{"formula": "TiWS₂Se₂", "sg": "P3̄m1, trigonal", "case": "+0.5% biaxial strain in the (0001) plane", "xc": "HISS", "theoretical band gap [eV]": 0.00}
{"formula": "Pd2Te", "sg": "P63/mmc", "xc": "HSE06", "theoretical band gap [eV]": 0.00}
{"formula": "Re₂IrNi₃Ga₂", "sg": "P4̄m2, tetragonal", "case": "on the lattice of Mn2IrNi3Ga2", "xc": "PBEsol+DMFT", "theoretical band gap [eV]": 0.00}
{"formula": "MgCdHg₂Te₄", "sg": "R3m, rhombohedral", "xc": "HSE06", "theoretical band gap [eV]": 0.71}
{"formula": "C₅FeSe₅", "sg": "C2/c, monoclinic", "xc": "HSE06", "theoretical band gap [eV]": 2.26}
{"formula": "Ag₂Al₂S₃Te", "sg": "C2, monoclinic", "xc": "PBE0", "theoretical band gap [eV]": 3.29}
{"formula": "C₂₀H₄₆N₂O₂Zn₂", "sg": "P1̄, triclinic", "xc": "LDA", "theoretical band gap [eV]": 3.60}
{"formula": "orthorhombic CdP₂", "lab value": "CdP2 (P43212): band gap 2.06 eV (single crystal, 300 K)", "xc": "r2SCAN", "theoretical band gap [eV]": 1.63}
{"formula": "Ag₁₂CuAu", "sg": "Cmmm, orthorhombic", "case": "+1% uniaxial strain along [100]", "xc": "r2SCAN", "theoretical band gap [eV]": 0.00}
{"formula": "AuCl₃", "sg": "P2₁/c, monoclinic", "xc": "LDA (VWN)", "theoretical band gap [eV]": 1.08}
{"formula": "CoPtPd₂", "sg": "I4̄m2, tetragonal", "xc": "PBEsol+DMFT", "theoretical band gap [eV]": 0.00}
{"formula": "Au", "sg": "Fm3̄m, cubic", "case": "-2.4% uniaxial strain along [110]", "lab value": "unstrained Au (Fm-3m): band gap 0 eV (a metal, no gap)", "xc": "PBEsol", "theoretical band gap [eV]": 0.00}
{"formula": "BSiSbN4", "sg": "R3", "xc": "rVV10", "theoretical band gap [eV]": 2.44}
{"formula": "Y₃As₄", "sg": "I4̄3d, cubic", "xc": "HSEsol", "theoretical band gap [eV]": 0.00}
{"formula": "W₂MoNi", "sg": "Fm3̄m, cubic", "case": "on the lattice of Ti2MoNi", "xc": "LDA", "theoretical band gap [eV]": 0.00}
{"formula": "Al₇PAs₆", "sg": "R3m, rhombohedral", "case": "-1% biaxial strain in the (0001) plane", "xc": "r2SCAN", "theoretical band gap [eV]": 1.67}
{"formula": "wurtzite ZnPo", "xc": "r2SCAN0", "theoretical band gap [eV]": 1.46}
{"formula": "Cr₃As₂O₈", "sg": "P1̄, triclinic", "case": "on the lattice of Cu3As2O8", "xc": "GW (G₀W₀@HSE06)", "theoretical band gap [eV]": 3.76}
{"formula": "NaHg₂GaS₄", "sg": "I4̄2m, tetragonal", "case": "+2.25% biaxial strain in the (001) plane, other dimensions held", "xc": "DD-r2SCANH", "theoretical band gap [eV]": 1.64}
{"formula": "ordered In₀.₆₂₅Ga₀.₃₇₅As", "sg": "Pm, monoclinic", "xc": "revPBE0", "theoretical band gap [eV]": 1.04}
{"formula": "AgNaZnSiTe₄", "sg": "I4̄, tetragonal", "case": "on the lattice of AgCuZnSiTe4", "xc": "SCAN+rVV10", "theoretical band gap [eV]": 0.82}
{"formula": "Pb₅ZnS₂Te₄", "sg": "Cm, monoclinic", "xc": "WC", "theoretical band gap [eV]": 0.88}
{"formula": "Cu₄Zn₃", "sg": "Immm, orthorhombic", "xc": "HISS", "theoretical band gap [eV]": 0.00}
{"formula": "Li₅MnPt₆", "sg": "Immm, orthorhombic", "xc": "r2SCAN+rVV10", "remark": "not the ground state", "theoretical band gap [eV]": 0.00}
{"formula": "palmierite-type Sr₃V₂O₈", "case": "+0.75% uniaxial strain along [1-100]", "lab value": "unstrained Sr3V2O8 (R-3m): band gap 3.75 eV (powder, UV-vis diffuse reflectance)", "xc": "HSE06", "theoretical band gap [eV]": 5.24}
{"formula": "Ba2Mg6Si2Ge", "sg": "Ima2", "xc": "LDA", "theoretical band gap [eV]": 0.00}
{"formula": "Pb₅S₂SeTe₂", "sg": "I4mm, tetragonal", "case": "+1.6% biaxial strain in the (110) plane", "xc": "HSEsol", "theoretical band gap [eV]": 0.94}
{"formula": "Al2TaC2", "sg": "C2/c", "xc": "HSE06", "theoretical band gap [eV]": 0.00}
{"formula": "Sb₄MnSe₈", "sg": "R3̄m, rhombohedral", "xc": "HSE06", "theoretical band gap [eV]": 0.00}
{"formula": "VSe", "sg": "P63/mmc", "case": "-2.4% biaxial strain in the (10-10) plane", "xc": "r2SCAN", "remark": "not the ground state", "theoretical band gap [eV]": 0.00}
{"formula": "Ga₂Al₄Sb₃As₃", "sg": "Cm, monoclinic", "xc": "PBE0", "theoretical band gap [eV]": 1.45}
{"formula": "W₂ZrS₅Te", "sg": "Cm, monoclinic", "xc": "HLE17", "theoretical band gap [eV]": 0.35}